Compound, Symmetry, System, Functional, Remark, Result, measured
Au2In, "Cmc2_1, #36", -, r²SCAN+SOC, -, formation energy from the elements -0.19 eV per atom, -
LuIr2Al3, P6/mmm, -, MACE-MPA-0 (machine-learned potential), without LO-TO splitting, highest phonon wavenumber at q = 0 (without LO–TO splitting) 395 cm-1, -
SrYAu2Cu2, "P-3m1, #164", -, r²SCAN, -, "N(E) within ~0.2 eV of EF 0.573 states/eV per atom; ħω_p (directional average) 4.771 eV; Drude ħω_p (ab-plane component) 5.387 eV; ħω_p,c 3.200 eV; mean ρ0 × λ over crystal directions 12.14 10⁻¹⁶ Ω m²; ab-plane ρ × λ 10.27 10⁻¹⁶ Ω m²", -
Ca2CdBr6, "C2/m, #12", -, r²SCAN+D3(BJ), -, volume per atom 31.2 Å^3/atom, -
Cd4HgTe5, "R3m, #160", -, PBEsol, -, lowest zone-center optical phonon frequency (negative if imaginary) 18.16 cm-1, -
CaSr2Br6, "R-3m, #166", -, rVV10, -, volume per atom 35.0 Å^3/atom, -
kawazulite (Bi2Te2Se), -, +3.6% shear deformation between [11-20] and [1-100], GFN1-xTB (tight binding), without LO-TO splitting, highest phonon wavenumber at q = 0 (without LO–TO splitting) 180 cm-1, "unstrained Bi2Te2Se (ordered tetradymite, quintuple layers Te-Bi-Se-Bi-Te, R-3m): highest zone-centre phonon 154.6 cm⁻¹ (single crystal, 10 K, Raman scattering)"
Cu6SnWSe4S4, Imm2, +0.8% biaxial strain in the (010) plane, DD-RSH-CAM, -, calculated Eg 1.83 eV, -
AcAgOSe, P4/nmm, +1.5% biaxial strain in the (110) plane, MACE-MPA-0+D3(BJ) (machine-learned potential), -, mean biaxial stress (tension positive) 2.071 GPa, -
AlGa3P4, "P3m1, #156", +3.6% shear deformation between [0001] and [1-100], HSE06, -, lowest zone-center optical phonon frequency (negative if imaginary) 66.65 cm-1, -
VTiSi2C4, "P3m1, #156", in the WTiSi2C4 lattice, HSE06, -, N(E) within ~0.2 eV of EF 0.165 states/eV per atom, -
ScGe2SbSeS4, "Cm, #8", -, PBEsol, doubtful: the cell and its end members may not have kept one structure, alloy formation enthalpy from the Cm parent compounds ScGe2SbSe5 and ScGe2SbS5 6.929 meV/atom, -
Hf4PdCu, "P4/mmm, #123", -, HSE06, -, calculated Eg 0.00 eV, -
ZrHfTiO, "Immm, #71", -, HSEsol, -, N(E) within ~0.4 eV of EF 0.376 states/eV per atom, -
Ba3Lu4O9, "R32, #155", "+2% equibiaxial strain in (0001), other strain components zero", PBEsol, -, mean biaxial stress (tension positive) 5.353 GPa, -
SrAgSi3, I4mm, -1.2% biaxial strain in the (110) plane, HSE06, -, lowest zone-center optical phonon frequency (negative if imaginary) 97.85 cm-1, -
Y2Fe4SnSi3, "Amm2, #38", -, PBEsol, doubtful: it relaxed to a cell whose proportions differ from the given one's by over 8%; without LO-TO splitting, highest phonon wavenumber at q = 0 (without LO–TO splitting) 429 cm-1, -
magnesium selenate, "Pmn2_1, #31", -, PBEsol, -, mh* (harmonic average over directions) 2.357 m_e; G_Hill 40.39 GPa; VRH Young's modulus 101.8 GPa; relative energy vs. the Cmcm polymorph 35.89 meV/atom; ν_VRH 0.260, -
VNbMo6, "P4/mmm, #123", -, r²SCAN, -, ab-plane electron-phonon resistivity at 300 K 5.771 μΩ·cm; phonon contribution to the c-axis resistivity at 300 K 5.711 μΩ·cm; electron-phonon coupling constant λ 0.291; 300 K electron mean free path 14.73 nm, -
Au2InSn, "I-4m2, #119", -, r²SCAN, -, "N(E) within ~0.2 eV of EF 0.346 states/eV per atom; mean Fermi speed 10.51 10⁵ m/s; ħω_p (directional average) 7.514 eV; Drude ħω_p (ab-plane component) 7.549 eV; ħω_p,c 7.444 eV; mean ρ0 × λ over crystal directions 10.66 10⁻¹⁶ Ω m²", -
scheelite-type zirconium germanate, -, "+1.6% equibiaxial strain in (100), other strain components zero", PET-OMAD-S (machine-learned potential), without LO-TO splitting, highest phonon wavenumber at q = 0 (without LO–TO splitting) 733 cm-1, "unstrained ZrGeO4 (I41/a): highest zone-centre phonon 802 cm⁻¹ (powder, Raman spectroscopy)"
Ti3In, "I4/mmm, #139", uniaxial strain ∥ [001]: +2%, LDA, -, calculated Eg 0.00 eV, -
Ge2NiCl6, "P-3, #147", -, LDA, -, volume per atom 22.0 Å^3/atom, -
Mg4LaAg, P4/mmm, -, HSE06, without LO-TO splitting, highest phonon wavenumber at q = 0 (without LO–TO splitting) 240 cm-1, -